Task: estimate the PBE+D3(BJ) result for Na₃SI (space group Pm-3m, #221).
Answer: computed smallest direct gap 2.629 eV

Q: What does PET-OMat-S (machine-learned potential) give for Mg₂CdZn₃O₆ (space group R3, #146) ([0001] axis strained uniaxially by +1.2%) (remark: without LO-TO splitting)?
A: The highest phonon wavenumber at q = 0 (without LO–TO splitting) is 557 cm⁻¹.

Task: estimate the rSCAN result for B4 MgS.
Answer: orientationally averaged effective hole mass (harmonic average) 0.703 m0

Q: What does DFT-LDA give for NaFeO₂ (space group R-3m, #166) ([0001] axis strained uniaxially by -0.8%)?
A: The lattice constant a is 2.860 Å, the c is 15.10 Å, the crystal density is 5.163 g/cm3, the mean nearest-neighbour distance is 2.001 Å, the shortest bond length from Fe to its first coordination sphere is 1.914 Å and the longest Fe bond length in the first coordination shell is 1.914 Å.
As measured, unstrained NaFeO2 (F5_1 type, R-3m) has a = 3.03, c = 15.96 Å. As measured, unstrained NaFeO2 (phase not stated) has a density of 4.05 g/cm³.

Q: What does PET-OMat-S (machine-learned potential) give for LaSb₂FeO₆ (space group R3, #146) (P = 7.5 GPa)?
A: The cell volume per atom is 14 Å^3/atom.

Task: estimate the BLYP result for wurtzite InSb (space group P63mc).
Answer: lowest zone-centre optic mode frequency (negative when imaginary) 31.75 cm⁻¹

Task: estimate the DFT (PBE) result for ScCl₂ (space group Fm-3m, #225).
Answer: cell volume per atom 22 Å^3/atom

Q: What does SevenNet-l3i5 (machine-learned potential) give for Mg2Hg3S5 (space group Imm2)?
A: The cell volume per atom is 25 Å^3/atom.

Q: What does DFT (PBEsol) give for InBNP (space group P3m1, #156)?
A: The formation energy from the elements is -0.2 eV/atom.

Q: What does DFT (PBE) give for SnCSi₆ (space group R3m, #160) ((0001) in-plane biaxial strain of +1.5%)?
A: The lattice constant a is 7.635 Å, the c is 9.273 Å, the crystal density is 3.185 g/cm3, the mean nearest-neighbour distance is 2.191 Å, the shortest bond length from C to its first coordination sphere is 2.048 Å and the longest C bond length in the first coordination shell is 2.048 Å.

Task: estimate the AM05 result for zinc-blende MnSe (space group F-43m) (remark: not the ground state).
Answer: formation energy from the elements -0.1 eV/atom
Experiment gives MnSe (cubic, Fm-3m) a formation enthalpy of -155.6 kJ/mol (298 K).

Q: What does SevenNet-l3i5 (machine-learned potential) give for Cu?
A: The modulus of rigidity (Hill average) is 40.25 GPa, the VRH Young's modulus is 111.1 GPa, the elastic stiffness c11 is 182.5 GPa, the elastic stiffness c12 is 141.7 GPa and the elastic stiffness c44 is 63.25 GPa.
When it is measured, the shear modulus is 48 GPa (fcc), the Young's modulus is 125 GPa (fcc, 298 K), the C11 is 168 GPa (single crystal, 300 K), the C12 is 121.4 GPa (single crystal, 300 K) and the C44 is 75.4 GPa (fcc).